According to LDA, Hf2PdSb3 in P-4m2 has an atomic volume of 20.9 A^3/atom. At the MACE-MPA-0 (machine-learned potential) level, CoP2SrV in I-4m2 (remark: without LO-TO splitting) shows a highest optical phonon frequency at Γ of 350 cm-1. According to PBEsol, CoCu2 in P-3m1 (+3% biaxial strain in the (0001) plane) has a lattice constant a of 2.552 Å, a c lattice constant of 6.086 Å, a ρ_calc of 8.998 g/cm3, an average distance from each atom to its closest neighbor of 2.499 Å, a d_min(Cu–first shell) of 2.499 Å and a maximum first-shell Cu–neighbour separation r_max of 2.552 Å. At the HSE06 level, Au3NaTe4Zr in P-42m (biaxial ε_∥ = -2.4%, (100) plane) shows an atomic volume of 30.0 A^3/atom. According to r²SCAN, α-Zn2V2O7 in C2/c has a lattice constant a of 7.459 Å, a unit-cell edge length b of 8.285 Å, a c lattice constant of 10.12 Å, a ρ_calc of 3.938 g/cm3, an average distance from each atom to its closest neighbor of 1.746 Å and an angle between the a and c axes of the conventional cell of 111.6 °. Experimentally, it has a = 7.428, b = 8.329, c = 10.089 Å (alpha, monoclinic, 300 K, powder XRD, on the paper's own axes). At the OFR2 level, IrLaSi in P2_13 (pressure: 2 GPa) shows a near-Fermi-level density of states (DOS, window half-width ≈ 0.4 eV) of 0.385 states/eV per atom. According to PBEsol, Al3Mo2Cu in P4/mmm (+1% biaxial strain in the (001) plane) has a near-Fermi-level density of states (DOS, window half-width ≈ 0.2 eV) of 0.554 states/eV per atom, an E_strain of 2.247 meV/atom and a half-trace of the in-plane stress tensor (compression negative) of 2.362 GPa. According to SCAN, AlMg3Sn4 in Pmmm has a calculated band-gap energy of 0.00 eV. At the PBEsol level, CoFeZr4 in I422 shows a reflectance at 589 nm of 63.91 %, an optical constant n at 589 nm of 3.253, an imaginary part of the refractive index at 589 nm of 4.239, an optical constant n at 193 nm of 1.013 and an imaginary part of the refractive index at 193 nm of 2.347. According to PBEsol+DMFT, FeIn2S4 in I-4 (-1.5% biaxial strain in the (110) plane, other dimensions held) has a maximum long-time d-shell magnetic moment in the paramagnetic phase of 3.402 Bohr magnetons and a largest unscreened (instantaneous) d-shell local moment of 3.470 Bohr magnetons. At the v2-sregTM level, BCuS2 in P2_1 (uniaxial [001] strain of +1.5%) (remark: doubtful) shows a hole conductivity effective mass (directional harmonic mean) of 1.764 m₀. According to r²SCAN+rVV10, Hf4TiCr in Amm2 has a near-Fermi-level density of states (DOS, window half-width ≈ 0.2 eV) of 1.171 states/eV per atom. According to r²SCAN, AgC2N3 in Pnma (biaxial ε_∥ = -2.4%, (100) plane) has a lattice constant a of 16.33 Å, a unit-cell edge length b of 3.419 Å, a c lattice constant of 6.051 Å, a ρ_calc of 3.419 g/cm3, an average distance from each atom to its closest neighbor of 1.341 Å and a d_min(N–first shell) of 1.171 Å. In the lab, AgC2N3 (Pnma) shows a = 16.133, b = 3.612, c = 5.983 Å (diffraction, on the paper's own axes). According to PBEsol, Be2Hg3Te5 in R-3m has a ρ_calc of 8.792 g/cm3, an average distance from each atom to its closest neighbor of 2.794 Å, a lattice constant a of 3.954 Å, a c lattice constant of 52.64 Å and an average of the 6 shortest interatomic distances from the Be site of 2.676 Å. According to optB88-vdW, HfTe2 in P-3m1 has a near-Fermi-level density of states (DOS, window half-width ≈ 0.2 eV) of 0.183 states/eV per atom and a mean Fermi velocity ⟨v_F⟩ of 3.530 10⁵ m/s. At the GW (G0W0@r²SCAN) level, AgO6ScSr2 in Fm-3m shows a calculated minimum direct energy gap of 2.032 eV.